First-principles data

When hexagonal TiCu2 (P6/mmm, hexagonal) is calculated with PET-OMAD-S (machine-learned potential), the bulk modulus is 137 GPa.

We ran r2SCAN+D3(BJ) on monoclinic ordered AlI0.5Br0.5 (C2/m, monoclinic) and found that its calculated smallest valence-to-conduction band gap at the same k-point is 0.859 eV.

We ran r²SCAN on LaAu2ZnGa2 (P-3m1) and found that its ρλ product along [001] is 17.39 10⁻¹⁶ Ω m².

We ran rSCAN on tetragonal Ti2Mo2Cu (I4/mmm, tetragonal) and found that its calculated bandgap energy is 0.00 eV.

When IrNi2GaB (P4/mmm) is calculated with PBEsol, the elastic tensor component C33 is 504.0 GPa, the elastic tensor component C44 is 16.17 GPa, the intraband plasma frequency ωp (isotropic average) is 4.146 eV, the in-plane Drude plasma frequency is 4.301 eV, the Drude plasma frequency for light polarized along c is 3.819 eV and the ⟨ρλ⟩ (orientational average) is 11.51 10⁻¹⁶ Ω m².

When rutile VO2 (at a pressure of 5 GPa) is calculated with HSE06, the volume per atom is 9.5 A^3/atom. When VO2 (P42/mnm) at ambient pressure is measured, the volume is 9.77 Å³/atom (diffraction).

We ran WC on tetragonal MoPtAl2 (P4/mmm, tetragonal) and found that its DOS near EF (about ±0.2 eV) is 0.697 states/eV per atom and its average electron speed at the Fermi level is 3.430 10⁵ m/s.

When ScRh2PtB (P4/mmm) is calculated with HSE06 (remark: without LO-TO splitting), the highest-frequency Γ mode without LO–TO splitting is 624 cm^-1.

We ran DD-RSH-CAM on monoclinic Zn3NCl2I (Pm, monoclinic) and found that its calculated bandgap energy is 3.48 eV.

We ran r²SCAN on AlBAs2 (R3m) (at 5 GPa) and found that its unit-cell parameter a is 3.628 Å, its c lattice constant is 36.51 Å, its calculated density is 4.492 g/cm³, its average distance from each atom to its closest neighbor is 2.169 Å, its shortest center-to-vertex distance in the Al coordination polyhedron is 2.320 Å and its longest Al–neighbour distance in the first coordination sphere is 2.422 Å.

We ran CHGNet 0.3.0 (machine-learned potential) on LiGaSeS (I212121) (+0.75% biaxial strain in the (001) plane) and found that its strain energy is 0.150 meV atom⁻¹ and its direction-averaged in-plane stress σip (positive for tension) is 0.150 GPa.

We ran TPSS on Heusler ScNi2In and found that its volume per atom is 15.0 A^3/atom.

We ran MS1 on monoclinic ordered Zn0.6Cd0.4S0.4Te0.6 (Cm, monoclinic) and found that its effective mass of electrons is 0.11 m_0.

When triclinic Au6ZnCu2 (P-1, triclinic) is calculated with vdW-DF3-opt1 (remark: doubtful: the cell and its end members may not have kept one structure), the mixing energy relative to Au2Cu and Au2Zn in the C2/m structure is -7.201 meV atom⁻¹.

When trigonal Cs3H2F (P-3m1, trigonal) is calculated with PBEsol, the directionally averaged hole effective mass (harmonic mean) is 1.413 m_0, the isotropic shear modulus μ (Hill approximation) is 8.45 GPa, the Young's modulus E in the Hill approximation is 21.08 GPa, the elastic tensor component C11 is 24.35 GPa and the elastic tensor component C12 is 7.54 GPa.

We ran PET-OMAD-S (machine-learned potential) on WMoRu4Ag2 (Amm2) and found that its isotropic shear modulus μ (Hill approximation) is 79.91 GPa, its Young's modulus E in the Hill approximation is 214.5 GPa, its νH is 0.342, its polycrystalline longitudinal sound velocity is 5.090 km s⁻¹, its aggregate shear-wave velocity VS is 2.492 km s⁻¹ and its Debye temperature ΘD from the average sound velocity is 341.6 K.

We ran BEEF-vdW on trigonal ordered ZrS1.5Te0.5 (P3m1, trigonal) and found that its DOS near EF (about ±0.2 eV) is 0.288 states/eV per atom.

When alpha-MoB is calculated with r²SCAN, the resistivity ρ at 300 K is 13.4 uOhm cm. Experimentally, it has a resistivity of 45 μΩ cm (α, tetragonal).

We ran TM on Ta5Cr (C2/m) and found that its DOS near EF (about ±0.2 eV) is 1.197 states/eV per atom.

When orthorhombic V2Rh3 (Immm, orthorhombic) (at a pressure of 16 GPa) is calculated with vdW-DF-cx, the DOS near EF (about ±0.2 eV) is 1.014 states/eV per atom.

We ran r2SCAN+D3(BJ) on Na2HfI6 (R-3) (remark: doubtful) and found that its effective mass of electrons is 1.65 m_0.

When tetragonal Ca4BiSeSI (I-4m2, tetragonal) is calculated with PBEsol, the E_form is -1.58 eV per atom.

When trigonal ordered Ta1.5Nb0.5HfC3 (P3m1, trigonal) is calculated with PBEsol, the volume per atom is 11.3 A^3/atom.

We ran PBEsol on Y4PdZn (P4/mmm) and found that its elastic tensor component C33 is 76.18 GPa, its elastic tensor component C44 is 34.08 GPa, its νH is 0.282, its polycrystalline longitudinal sound velocity is 4.068 km s⁻¹, its aggregate shear-wave velocity VS is 2.243 km s⁻¹ and its Debye temperature ΘD from the average sound velocity is 254.8 K.

We ran r²SCAN on Ba2SrCaCu (P4/mmm) and found that its E_form is 0.03 eV per atom.

When monoclinic Zn3PCl2I (Pm, monoclinic) is calculated with PBEsol+D3(BJ), the ε∞ (isotropic average) is 5.050 and the polarization-averaged long-wavelength refractive index is 2.247.

When tetragonal TaSiAs (P4/nmm, tetragonal) is calculated with PET-OMAD-S (machine-learned potential), the isotropic shear modulus μ (Hill approximation) is 94.72 GPa, the Young's modulus E in the Hill approximation is 237.9 GPa, the elastic tensor component C11 is 242.2 GPa, the elastic tensor component C12 is 125.4 GPa, the elastic tensor component C13 is 104.5 GPa and the elastic tensor component C33 is 311.1 GPa.

We ran PBEsol on orthorhombic SrB2O4 (Cccm, orthorhombic) and found that its E_form is -2.72 eV per atom.

When Ta3Nb2Au (P4/mmm) is calculated with r²SCAN, the E_form is -0.03 eV per atom.

We ran r²SCAN on cubic SnS2 (Fd-3m, cubic) (shear strain of +5.4% between the [001] and [110] directions) and found that its strain energy is 8.320 meV atom⁻¹ and its shear component of the stress tensor is 2.086 GPa.

When orthorhombic La2Ag3Si (Pmm2, orthorhombic) is calculated with PBEsol, the calculated bandgap energy is 0.00 eV.

We ran optB88-vdW on Rb2PdF2Cl2 (Pmm2) and found that its calculated smallest valence-to-conduction band gap at the same k-point is 1.375 eV.